Computed values

rhombohedral LaFeO₃ [R-3c]; PBEsol; density of states within about 0.2 eV of the Fermi level: 0.534 states/eV per atom; spin polarisation near the Fermi level: -62.52 %; largest spin moment on one atom: 2.499 μB; vs lab value: LaFeO3 (Pnma): ordered moment = 4.65 μB (for Fe, 43 K, neutron powder diffraction)
Hf₂AlN₃ [Immm]; BEEF-vdW; density of states within about 0.2 eV of the Fermi level: 0.235 states/eV per atom
CaAuAl [P4/nmm]; WC; density of states within about 0.2 eV of the Fermi level: 0.518 states/eV per atom
BaPdGe₃ [I4mm]; LDA; density of states within about 0.2 eV of the Fermi level: 0.373 states/eV per atom